Crystal, Symmetry, Case, Method, Remark, Result, expt.
In5BP6, C2/m, external pressure of 15 GPa, PBEsol, -, cell volume per atom 16.5 Å^3/atom, -
Ga2CuIr2CrV2, P-4m2, same cell size and shape as Ti2CrIr2CuGa2, LDA, -, density of states within about 0.2 eV of the Fermi energy 0.576 states/eV per atom, -
MnWCr10, P-1, -, r2SCAN, -, cell volume per atom 11.7 Å^3/atom, -
TiLi2Cl6, P-31m, -, PET-OMAD-S+D3(BJ) (machine-learned potential), -, enthalpy of formation -1.80 eV/atom, -
Ta4HfC3N, Cm, uniaxially strained by +1% along [100], PBEsol, -, cell volume per atom 12.2 Å^3/atom, -
UCs2O4, Cmmm, -, PET-OMat-S (machine-learned potential), -, cell volume per atom 27.5 Å^3/atom, -
HfSi3C4, P-43m, Imm2 order with 50% unlike pairs, GFN1-xTB (tight binding), -, cell volume per atom 12.4 Å^3/atom, -
AlCoFe2Sc2, C2/m, ε_biax = -1% in the (100) plane, PBEsol, -, lattice parameter a 8.601 angstrom; b lattice parameter 4.868 angstrom; length of lattice vector c 4.852 angstrom; ρ 5.677 g/cm³; mean nearest-neighbour distance 2.560 angstrom; shortest Co–neighbor distance in the first coordination shell 2.426 angstrom, -
MoBiF6, R-3, -, r2SCAN50, -, calculated electronic band gap 7.34 eV, -
InV2O6, C2/m, -, r2SCAN, -, lattice parameter a 9.439 angstrom; b lattice parameter 3.565 angstrom; length of lattice vector c 6.763 angstrom; ρ 5.053 g/cm³; mean nearest-neighbour distance 1.815 angstrom; lattice angle β of the conventional cell 115.4 degrees, -
CuPt4Co3, P4/mmm, -, r2SCAN, -, bulk modulus 226 GPa, -
MgNi3, I4/mmm, -, LDA, -, density of states within about 0.2 eV of the Fermi energy 1.322 states/eV per atom; average vF 1.623 10⁵ m/s; spin polarization near the Fermi level -48.90 %; max. atomic spin moment ms 0.361 μB, -
Rh3ReAs4, Pm, -, PBEsol, without LO-TO splitting, highest phonon wavenumber at q = 0 (without LO–TO splitting) 281 cm^-1, -
ZrRh6Au2, Immm, -, PET-MAD-S 1.6 (machine-learned potential), -, bulk modulus 203 GPa, -
TiAsTe4, P2/m, -, rev-vdW-DF2, -, cell volume per atom 28.1 Å^3/atom, -
NbO2, Pa-3, -, MACE-MPA-0 (machine-learned potential), -, cell volume per atom 11.2 Å^3/atom, NbO2 (I41/a): volume 11.72 Å³/atom (diffraction)
Ba2HfSe4, P21/m, -, r2SCANh, -, calculated electronic band gap 3.10 eV, -
PtSnTiS6, Cm, -, LDA, -, calculated smallest direct gap 0.806 eV, -
TaIrNi2, P4/mmm, -, r2SCAN+rVV10, -, cell volume per atom 12.9 Å^3/atom, -
ordered SnPbSe0.5Te1.5, Cmmm, -, r2SCAN, -, enthalpy of formation -0.40 eV/atom, -
ordered Hf0.25Zr0.75S2, C2/m, "+3.6% shear, axes [010] and [100]", r2SCAN+D3(BJ), -, calculated electronic band gap 1.16 eV, -
CdCa2Te3, Immm, -, LDA, -, me* 0.62 m_e, -
ordered Hf0.5Ti0.5SiO4, I-4m2, same cell size and shape as HfSnSi2O8, PBEsol, without LO-TO splitting, highest phonon wavenumber at q = 0 (without LO–TO splitting) 988 cm^-1, -
CuFeSi, Cmcm, external pressure of 16 GPa, HISS, -, net magnetic moment μ 0.00 Bohr magnetons per atom, -
Mo3MnSe8, R-3m, -, HSE06, doubtful, calculated electronic band gap 0.00 eV, -
ScMgS2, R-3m, -, HSE12s, -, elastic stiffness c13 57.95 GPa; elastic stiffness c33 162.4 GPa; elastic stiffness c44 67.43 GPa; Voigt-Reuss-Hill Poisson ratio ν_VRH 0.236; longitudinal sound velocity vl (polycrystalline) 7.395 km s⁻¹; transverse sound velocity vt of the polycrystalline aggregate 4.347 km s⁻¹, -
C5H5BO4, P21/c, -1.2% biaxial strain in the (001) plane, r2SCAN+D3(BJ)-ATM, -, calculated smallest direct gap 2.738 eV, -
Al5SeS4, Immm, on the lattice of Sc5SeS4, r2SCAN+SOC, -, density of states within about 0.2 eV of the Fermi energy 0.404 states/eV per atom, -
In3Cu4Ni4Pd, P3m1, -, r2SCAN-L, doubtful: it includes the strain energy of another functional's geometry, enthalpy of formation -0.02 eV/atom, -
AlCd3Ni4, I4/mmm, -, LDA, -, cell volume per atom 13.4 Å^3/atom, -
MgCu2GeSe4, I-4, -, LDA, doubtful: the gap is so narrow that the bands may be inverted, direction-averaged hole mass mh (harmonic mean) 0.143 m_e, -
Ni3Pt4Ru2Fe3, P2/m, -, HSE06, not the ground state, density of states within about 0.4 eV of the Fermi energy 0.341 states/eV per atom; spin polarization near the Fermi level -32.37 %; max. atomic spin moment ms 3.567 μB, -